{"compound": "tetragonal barium calcium titanium oxide (BaCaTi2O6)", "space_group": "P4/mmm", "system": "(110) in-plane biaxial strain of -2.4%", "method": "rigid-ion Morse (force field)", "volume [Å³ per atom]": 12}
{"compound": "trigonal Ge2SbScTe5", "space_group": "P3m1", "method": "DFT (LDA)", "remark": "doubtful: the gap is so narrow that the bands may be inverted", "hole mass (harmonic mean over directions) [m_e]": 0.081}
{"compound": "KCrAs", "space_group": "P4/nmm", "method": "DFT (LDA)", "remark": "doubtful: it includes the strain energy of another functional's geometry", "energy of formation [eV per atom]": -0.2}
{"compound": "orthorhombic tin silicide (SnSi5)", "space_group": "Imm2", "method": "GLLB-SC", "remark": "doubtful", "mean electron mass [electron masses]": 0.26}
{"compound": "orthorhombic tantalum sulfide (Ta3S2)", "space_group": "Aem2", "system": "(100) in-plane biaxial strain of -3%", "method": "DFT-PBE", "longest distance from S to its first shell of neighbours [Å]": 2.560, "strain normal to the (100) plane [%]": 1.667}
{"compound": "Bi2FeAlO6", "space_group": "R3", "system": "+2.4% biaxial strain in the (11-20) plane, other dimensions held", "method": "DFT-PBE", "largest spin moment on one atom [μB]": 3.919, "energy relative to the unstrained cell [meV/atom]": 8.142, "mean in-plane stress, positive in tension [GPa]": 4.439}
{"compound": "orthorhombic hafnium titanium oxide (HfTiO4)", "space_group": "Pmmm", "system": "ε_[010] = +1.5%, uniaxial", "method": "PET-OMat-S (machine-learned potential)", "energy relative to the unstrained cell [meV/atom]": 2.991, "uniaxial stress, positive in tension [GPa]": 5.396}
{"compound": "FeB4", "space_group": "Pnnm", "system": "-2.4% biaxial strain in the (100) plane", "observed": "FeB4 (Pnnm): a = 4.579, b = 5.298, c = 2.999 Å (diffraction, on the paper's own axes)", "method": "DFT-PBEsol", "lattice constant a [Å]": 4.568, "lattice constant b [Å]": 5.139, "lattice constant c [Å]": 2.918, "density [g/cm³]": 4.803, "mean distance to the nearest neighbour [Å]": 1.740, "shortest distance from Fe to its first shell of neighbours [Å]": 1.977}
{"compound": "GeSiO4", "space_group": "P2", "system": "-1.5% uniaxial strain along [001]", "method": "DFT-r2SCAN", "longest distance from O to its first shell of neighbours [Å]": 1.742, "mean transverse strain [%]": 0.296}
{"compound": "monoclinic InSb3Se3Te3", "space_group": "Cm", "system": "using the BiSb3Se3Te3 cell parameters", "method": "PBE+D3(BJ)", "mean distance to the nearest neighbour [Å]": 2.918, "mean distance from the In site to its 6 nearest neighbours [Å]": 2.990}
{"compound": "cubic gold germanide (Au3Ge)", "space_group": "Fm-3m", "system": "under 15 GPa", "method": "DFT-PBEsol", "density of states within about 0.2 eV of the Fermi level [states/eV per atom]": 0.160, "mean Fermi velocity [10⁵ m/s]": 13.05, "elastic constant C11 [GPa]": 217.0, "elastic constant C12 [GPa]": 218.7, "elastic constant C44 [GPa]": 46.19}
{"compound": "trigonal indium aluminum nitride (InAlN2)", "space_group": "P3m1", "system": "ε_[0001] = +1.5%, uniaxial", "method": "MACE-MPA-0 (machine-learned potential)", "energy relative to the unstrained cell [meV/atom]": 2.334, "uniaxial stress, positive in tension [GPa]": 3.810}
{"compound": "stishovite (O2Si)", "observed": "optical gap = 8.75 eV (single crystal, 290 K, optical absorption threshold)", "method": "DFT-HSE06", "theoretical band gap [eV]": 7.5}
{"compound": "VOCl", "space_group": "Pmmn", "system": "-1.6% biaxial strain in the (001) plane", "method": "r²SCAN+D3(BJ)", "longest distance from Cl to its first shell of neighbours [Å]": 2.360, "strain normal to the (001) plane [%]": 1.681}
{"compound": "MgCdZnO3", "space_group": "P3m1", "system": "+4.5% uniaxial strain along [0001]", "method": "PBE+D3", "lowest optical phonon at the zone centre (negative if imaginary) [cm⁻¹]": 49.47}
{"compound": "orthorhombic Ta-Nb-Ni compound TaNbNi6", "space_group": "Pmm2", "system": "(100) in-plane biaxial strain of +1.5%", "method": "rSCAN", "volume [Å³ per atom]": 12}